Calculated properties

AuSrP(112̄0) slab (space group P6₃/mmc), 8.6 Å thin film by sX-LDA => calculated E_g 0.7 eV
IrPTe (space group Pca2₁) by r²SCAN => calculated E_g 0.9 eV
Cu₄NiCo(010) slab (space group Cm), 7.4 Å thin film by GGA-PBEsol => calculated E_g 0.0 eV
AlCuIrNb(110) slab (space group F4̄3m), 6.5 Å thin film by HSE => calculated E_g 0.0 eV
InCuAg₄(010) slab (space group Amm2), 7.4 Å thin film by HSE => calculated E_g 0.0 eV
Ba2Sr7 (space group P-3m1) by WC => calculated E_g 0.0 eV
SnPbSSe (space group P2₁/m) by r²SCAN => calculated E_g 0.6 eV
Hg₆CdZnTe₈ (space group Pm) by SCAN0 => calculated E_g 0.9 eV
PtRuHfSi₂(100) slab (space group I4̄m2), 3.9 Å thin film by r²SCAN => calculated E_g 0.0 eV
Ga₂Te₅ (space group Cmc2₁), free-standing 2D crystal, 2 layers thick by r2SCAN+D3(BJ) => calculated E_g 1.0 eV; vs expt.: Ga2Te5 (I4/m): smallest direct gap 1.36 eV (film, optical absorption corrected for scattering)
EuC₂ (space group I4/mmm) by r2SCAN+SOC => calculated E_g 0.0 eV
Al₄PAsSb₂(010) slab (space group Cm), 8.3 Å thin film by HSEsol => calculated E_g 1.5 eV
OsK₂O₂Cl₄(101) slab (space group I4/mmm), 5.4 Å thin film by r²SCAN (remark: doubtful: the cells may differ in a second way, such as a distortion that only some of them made, so their differences needn't come from the stated change) => calculated E_g 2.0 eV
Al₃MnY₃Si₂(101̄0) slab (space group P6̄2m), 17.7 Å thin film by HSE03 (remark: not the ground state) => calculated E_g 0.0 eV
NaRbO(100) slab (space group P4/nmm), 4.0 Å thin film by HSE => calculated E_g 1.6 eV
Mo₄WNb(100) slab (space group Cmm2), 6.3 Å thin film by HISS => calculated E_g 0.0 eV
CuBaAs(100) slab (space group I4₁md), 4.4 Å thin film by r²SCAN => calculated E_g 0.4 eV
Cu2InAlS2Se2 (space group C2), (100) surface, 11.0 Å film by HSE => calculated E_g 1.9 eV
MnTl₂GeCl₆ (space group R3̄) by r²SCAN (remark: not the ground state) => calculated E_g 2.1 eV
hexagonal HoH₃O₃ by mTASK (remark: doubtful: the run may have ended in a false, metastable or unconverged electronic or spin state) => calculated E_g 0.0 eV
Zn2HfSnO6 (space group P21/c) by HSE => calculated E_g 4.3 eV
Rh₂Sb (space group Pnma) by r²SCAN => calculated E_g 0.0 eV
Nb2MoCo (space group P4/mmm), (110) surface, 4.5 Å film by r²SCAN => calculated E_g 0.0 eV
Li₄SO₃H₄ (space group Pm) by AK13 => calculated E_g 5.7 eV